Computed values

| Compound | Symmetry | expt. | Theory | Remark | Formation energy [eV per atom] |
|---|---|---|---|---|---|
| tetragonal ordered Si0.5Ge0.5 | I-4m2, #119 | - | DFT (PBEsol) | - | 0.2 |
| tetragonal GeBiSbTe4 | I-4m2, #119 | - | PBE+SOC | doubtful: it includes the strain energy of another functional's geometry | 0.0 |
| Ge2ZrTiO6 | Pmm2 | - | DFT (PBEsol) | - | -2.3 |
| B1 indium(III) nitride | - | InN (P63mc): formation enthalpy = -4.8 kcal/mol (298 K) | PW91 | - | 0.3 |
| Nb2Si2CGe3 | Amm2 | - | DFT (PBEsol) | - | 0.5 |
| tetragonal Sr5Si3 | I4/mcm, #140 | formation enthalpy = -350 kJ/mol (powder, 298 K, Knudsen effusion mass spectrometry and weight loss) | DFT (r2SCAN) | doubtful: it includes the strain energy of another functional's geometry | -0.5 |
| orthorhombic CsPbBr2I | Amm2, #38 | - | DFT (PBEsol) | - | -1.3 |
| trigonal SnMoS3Te | P3m1, #156 | - | PBE+D3(BJ) | - | -0.5 |
| hexagonal Ni7Al2Si2 | P-6m2, #187 | - | DFT (PBEsol) | doubtful: it includes the strain energy of another functional's geometry | -0.5 |
| Mg4CBr4 | I4/mmm | - | PET-OMat-S (machine-learned potential) | - | -0.7 |
| hexagonal MgNb2 | P63/mmc, #194 | - | DFT (PBE) | doubtful: it includes the strain energy of another functional's geometry | 0.3 |
| Hf3S2Se3Te | P3m1 | - | r2SCAN+D3(BJ) | - | -1.6 |